Computed values

DFT-LDA gives the (10-10) surface of wurtzite GaAs [#186] (10.6 Å thick layer) a calculated energy band gap of 0.73 eV. In the lab, bulk GaAs (sphalerite, F-43m) shows a band gap of 1.43 eV (at Γ).
r2SCAN meta-GGA predicts that the (001) surface of orthorhombic ScGaO3 [#62] (10.0 Å thick layer) has an ionization potential of 6.64 eV.
r2SCAN meta-GGA predicts that tetragonal AgAuHgSiTe4 [#82] has a V/N of 31.3 Å³/atom.
PBE0@PBE gives the (100) surface of tetragonal YTeF [#129] (12.2 Å thick layer) a calculated energy band gap of 2.38 eV.
DFT-LDA gives tetragonal TiSi3O8 [#81] a V/N of 15.5 Å³/atom.
r2SCAN meta-GGA predicts that a substitutional Ge impurity at the Al site in gahnite (ZnAl2O4) (on 1 of 8 sublattice sites) has an a-axis lattice constant of 8.156 Å, a mean dopant-site bond length (CN = 6) of 2.047 Å and a volumetric strain based on volume per atom of 2.825 %.
DFT (PBEsol) predicts that the (001) surface of monoclinic Mg2Zn [#12] (7.1 Å thick layer) has a surface energy γ of 0.82 J m-2.
DFT (PBEsol) gives the (111) surface of Ag (7.2 Å thick layer) (remark: doubtful: it includes the strain energy of another functional's geometry) a surface energy γ of 1.01 J m-2. In the lab, Ag (Fm-3m) shows a mean surface energy of 1.14 J/m² (crystal-vapor).
PET-OMat-S (machine-learned potential) gives MnFeCo [I4mm] a V/N of 11.5 Å³/atom.
PET-OMAD-S (machine-learned potential) gives the (001) surface of CrB-type NiB (7.4 Å thick layer) a surface energy γ of 2.66 J m-2.
MACE-MPA-0+D3(BJ) (machine-learned potential) gives InGa3Se2S2 [P3m1] an elastic modulus C44 of 14.42 GPa.
r2SCAN meta-GGA predicts that the (11-20) surface of hexagonal AlCu [#187] (5.5 Å thick layer) (remark: doubtful) has an electronic DOS in a window of about ±0.2 eV centered on the Fermi energy of 0.453 states/eV per atom.
DFT (PBE) predicts that a neutral Ca monovacancy in orthorhombic CsCaCl3 [#65] (biaxial ε∥ = -1.5%, (110) plane in the ordered lattice's basis, cell size 30 atoms, μi at pure-element values) has a defect formation enthalpy ΔHf of 9.71 eV.
SevenNet-l3i5 (machine-learned potential) gives the (100) surface of tetragonal Sr2TiSnO6 [#87] (5.7 Å thick layer) a surface energy γ of 0.83 J m-2.
DFT (PBEsol) gives rhombohedral InAlAsSb [#160] a ΔHf of -0.14 eV/atom.
PET-OMat-S (machine-learned potential) gives a neutral Si monovacancy (next to 4 Si) in cubic Si7Ge [#215] (32-atom simulation cell, Ge-rich chemical potentials) a defect formation enthalpy ΔHf of 3.50 eV.
rev-vdW-DF2 predicts that a sheet of alpha-GeSe (1 layer thick) has a CBM depth below vacuum of 3.55 eV. Measurements on GeSe (Pnma) find an electron affinity of 4.27 eV (ionisation energy less the band gap).
PET-OMat-S (machine-learned potential) gives a neutral Hf monovacancy in orthorhombic HfCoSi [#44] (biaxial ε∥ = -0.75%, (110) plane in the ordered lattice's basis, cell size 24 atoms, μi at pure-element values) a defect formation enthalpy ΔHf of 1.38 eV.
MACE-MPA-0 (machine-learned potential) predicts that a neutral Te monovacancy in cubic InTe [#225] (32-atom simulation cell, In-rich chemical potentials) has a defect formation enthalpy ΔHf of 0.53 eV.
DFT (PBEsol) gives trigonal TiSi3C4 [#156] a bulk modulus K of 204 GPa.
DFT (PBE) predicts that the (10-10) surface of hexagonal Pd6Ge2Si [#189] (11.6 Å thick layer) has an electronic DOS in a window of about ±0.2 eV centered on the Fermi energy of 0.314 states/eV per atom.
DFT (PBE) gives the (100) surface of tetragonal SrHfO3 [I4/mcm] (5.8 Å film) a surface energy γ of 1.03 J m-2.
DFT (PBE) gives MnS [R-3m] a calculated widest band gap in the vicinity of the Fermi level of 0.446 eV and a calculated gap between the highest occupied and lowest unoccupied levels of 0.446 eV.
PET-OMAD-S+D3(BJ) (machine-learned potential) predicts that a sheet of Sn3Se5S [R3] (1 layer) has a cleavage energy of 0.57 J m-2.
CHGNet 0.3.0 (machine-learned potential) predicts that Heusler Ni2MnSn [#225] has a V/N of 13.7 Å³/atom. In experiments on it, the volume is 13.91 Å³/atom (diffraction).
PBE+D3(BJ) predicts that a neutral Te interstitial in Sb2SeTe2 [R3m] (35-atom cell, from the pure elements) (remark: doubtful) has a defect formation enthalpy ΔHf of 2.06 eV.
GW (G0W0@PBE) gives Na2Se [I4/mmm] a calculated energy band gap of 3.26 eV.
rev-vdW-DF2 predicts that a sheet of MgSn3O4 [Pmm2] (1 layer) (remark: doubtful) has an ionization potential of 5.48 eV.
DFT (PBEsol) predicts that the (010) surface of monoclinic Pt3Se4Te2 [#12] (7.7 Å thick layer) has a surface energy γ of 1.02 J m-2.
DFT (PBE) predicts that the (11-20) surface of hexagonal HfZrN2 [#187] (7.9 Å thick layer) has an electronic DOS in a window of about ±0.2 eV centered on the Fermi energy of 0.539 states/eV per atom.
r2SCAN meta-GGA predicts that the (110) surface of cubic LuAuSn [#216] (7.1 Å thick layer) has a work function φ of 4.31 eV.
PBE+D3(BJ) predicts that a substitutional Al impurity at the Sn site (next to 6 S) in trigonal Sn3S4Se2 [#164] (on 1 of 12 sublattice sites) has a calculated widest band gap in the vicinity of the Fermi level of 0.668 eV and a calculated gap between the highest occupied and lowest unoccupied levels of 0.000 eV.